When cadmium replacing magnesium in tetragonal MgGa$_2$Te$_4$ (#82) (1 out of 5) is calculated with PBEsol, the substitution energy is 0.78 eV.
We ran SevenNet-0 (machine-learned potential) on trigonal Mg$_4$Zn$_3$NiO$_8$ (#156) and found that its shear modulus (Hill average) is 38.41 GPa, its Young's modulus (Hill average) is 103.8 GPa, its elastic constant C11 is 174.5 GPa, its elastic constant C12 is 100.3 GPa, its elastic constant C13 is 86.38 GPa and its elastic constant C33 is 155.4 GPa.
We ran r²SCAN on lutetium replacing cadmium in wurtzite CdSe (1 out of 18) and found that its substitution energy is -1.47 eV.
When tetragonal Rh$_4$CoAl$_5$ (110) (#123) (slab thickness = 8.3 Å) is calculated with r2SCAN+rVV10, the magnetic moment is 0.05 μB per atom.
We ran HSE12s on the (110) surface of RhAuCuZn (F-43m) (10.6 Å film) and found that its density of states within about 0.2 eV of the Fermi level is 0.212 states/eV per atom.
When Fe substituting for Mn in YMn4Al8 (I4/mmm) (12.5% Fe) is calculated with PBEsol (remark: doubtful: the cell isn't fully relaxed), the density of states within about 0.4 eV of the Fermi level is 0.741 states/eV per atom, the spin polarisation near the Fermi level is -0.76 %, the net spin moment of the cell is 13.23 μB and the largest spin moment on one atom is 1.948 μB.
We ran rVV10 on antimony replacing vanadium (next to 3 S and 3 Se) in triclinic V$_2$Pt$_2$S$_3$Se$_5$ (#1) (1 out of 4) and found that its substitution energy is 2.03 eV.
When orthorhombic NbVO$_5$ (#62) is calculated with optB88-vdW (remark: doubtful: it includes the strain energy of another functional's geometry), the formation energy is -2.79 eV per atom.
When tetragonal Ta$_3$Cr (#123) is calculated with MS0, the density of states within about 0.2 eV of the Fermi level is 1.159 states/eV per atom and the mean Fermi velocity is 4.402 10⁵ m/s.
We ran HSE06 on a neutral O vacancy (4-fold site) in Cs2U2O7 (C2/m) (33-atom cell) (remark: doubtful) and found that its calculated widest gap near the Fermi level is 2.161 eV.
When neutral nitrogen at an interstitial site in hexagonal Au$_2$Cu (#189) (27-site supercell) is calculated with r²SCAN, the largest shift of a host atom is 0.243 Å.
We ran PBEsol on a (100) film of CaCo4As2 (about 14 Å thick (on the ordered crystal's own axes), with Bi for the outermost As) and found that its spin polarisation near the Fermi level is -18.17 % and its largest spin moment on one atom is 1.135 μB.
We ran PET-OMat-S (machine-learned potential) on Co2AgCu (R-3m) and found that its elastic constant C44 is 43.18 GPa, its Poisson's ratio (Hill average) is 0.333, its longitudinal speed of sound in a polycrystal is 4.822 km/s, its transverse speed of sound in a polycrystal is 2.412 km/s and its elastic Debye temperature is 342.8 K.
When orthorhombic Fe$_4$Pd$_2$Pt$_3$ (#42) is calculated with MS1 (remark: doubtful: the cells may differ in a second way, such as a distortion that only some of them made, so their differences needn't come from the stated change), the magnetic moment is 1.59 μB per atom.
We ran HSE06+D3 on monoclinic SnI$_2$O$_6$F$_2$ (#4) and found that its lattice constant a is 5.443 Å, its lattice constant b is 10.10 Å, its lattice constant c is 6.165 Å, its density is 5.129 g/cm³, its mean distance to the nearest neighbour is 1.857 Å and its β of the conventional cell is 104.6 °. In the lab, SnI2O6F2 (P21) shows a = 5.436, b = 9.91, c = 6.281 Å (293 K, X-ray diffraction, on the paper's own axes).
When LaRhSn5 (P4/mmm) is calculated with optB88-vdW, the density of states within about 0.4 eV of the Fermi level is 0.496 states/eV per atom.
We ran HSE12s on monoclinic Y$_6$AsSe$_5$ (010) (#12) (slab thickness = 6.0 Å) and found that its work function is 2.58 eV.
We ran HSE06 on a neutral Tl vacancy in NaTlCdTe2 (C2/m) (30-atom cell) (remark: doubtful: the k-mesh, or the interpolation on it, may be too coarse) and found that its calculated widest gap near the Fermi level is 1.667 eV.
We ran r2SCAN+D3(BJ) on monoclinic TaNb$_3$SeS$_{11}$ (#6) and found that its volume is 18.9 Å³ per atom.
We ran PBEsol on rhombohedral Fe$_2$Co$_2$Al (#166) and found that its volume is 11.3 Å³ per atom.
When tetragonal Rh$_2$Pt$_3$ (101) (#139) (slab thickness = 8.1 Å) is calculated with AM05, the work function is 4.79 eV.
When Ca2NbN3 (C2/c) is calculated with HSE06, the calculated band gap is 2.10 eV.
We ran HSE06 on rhodium replacing cadmium in CdSnP$_2$ chalcopyrite (1 out of 8) and found that its calculated gap between filled and empty levels is 0.000 eV.
We ran PBEsol on rhombohedral Mg$_2$InN (11$\bar{2}$0) (#166) (slab thickness = 6.4 Å) and found that its work function is 3.66 eV.
When tin replacing copper in tetragonal CuAlTe$_2$ (#122) (1 out of 10) is calculated with OFR2 (remark: doubtful: it includes the strain energy of another functional's geometry), the substitution energy is 2.49 eV.
When tetragonal PdIn$_4$ (001) (#125) (slab thickness = 5.8 Å) is calculated with EV93, the density of states within about 0.2 eV of the Fermi level is 0.513 states/eV per atom.
When monoclinic Sc$_8$Ru$_2$Al (#8) is calculated with r²SCAN, the lattice constant a is 8.067 Å, the lattice constant b is 14.68 Å and the lattice constant c is 4.864 Å.
We ran r²SCAN on ScAgZn4 (P63mc) and found that its density of states within about 0.4 eV of the Fermi level is 0.480 states/eV per atom.
We ran PBEsol on monoclinic La$_6$Zn$_{17}$GaIn$_6$ (#5) and found that its density of states within about 0.4 eV of the Fermi level is 0.445 states/eV per atom.
When a neutral missing sulfur atom (site 6 of 7) in a sheet of Nb$_2$Mo$_3$S$_7$Se$_3$ (30-site supercell) is calculated with MS-PBEl, the calculated widest gap near the Fermi level is 0.719 eV and the calculated gap between filled and empty levels is 0.000 eV.
When monoclinic Pt$_5$Al (100) (#12) (slab thickness = 5.7 Å) is calculated with PBEsol, the density of states within about 0.2 eV of the Fermi level is 0.800 states/eV per atom.
We ran PBEsol on the (110) surface of Ti2NiAu (P4mm) (6.7 Å film) and found that its surface energy is 1.79 J/m².